compound	space group	case	measured	method	volume [Å³ per atom]
CdZnO2	P3m1	-	-	DFT (PBEsol)	13.9
tetragonal AlNbO4	#113	-	-	PET-OMat-S (machine-learned potential)	11.1
rhombohedral ordered In0.4Al0.6P0.6As0.4	#160	(0001)-plane biaxial strain: +1.6%	-	DFT (PBEsol)	23.9
tetragonal ordered Ba0.5Sr0.5Bi3	#123	-1% strain applied along the [100] axis	-	DFT (PBE)	34.4
monoclinic NbW6	#12	(001)-plane biaxial strain: +1%	-	GFN1-xTB (tight binding)	17.0
Heusler LiIrGa2	-	(001)-plane biaxial strain: +1.5%	unstrained LiIrGa2 (Fm-3m): volume = 13.53 Å³/atom (diffraction)	BLYP	15.2
hexagonal Fe7Ni	#187	-	-	DFT (PBEsol)	9.9
hexagonal CrMn3O8	#186	-	-	PBE+U	10.7
rhombohedral GeBi2Se2Te2	#160	-	-	rev-vdW-DF2	29.9
V3Al	Pm-3n	no spin	-	DFT (PBE)	13.9
rhombohedral Sn	#166	-	Sn (I41/amd): volume = 27.05 Å³/atom (diffraction)	DFT (PBE)	29.3
trigonal Zn6S2Se3Te	#156	-	-	DFT-LDA	21.4
Mg2GeSiN4	Pc	+2% uniaxial strain along [100]	-	DFT-LDA	11.1
Cd7HgS8	Cm	+2% biaxial strain in the (010) plane	-	Stillinger-Weber (force field)	25.6
LiBeN	P21/c	-	volume = 8.58 Å³/atom (diffraction)	SevenNet-l3i5+D3(BJ) (machine-learned potential)	8.2
monoclinic AlB7N6P2	#8	under 3 GPa pressure	-	PET-MAD-S 1.6+D3(BJ) (machine-learned potential)	10.1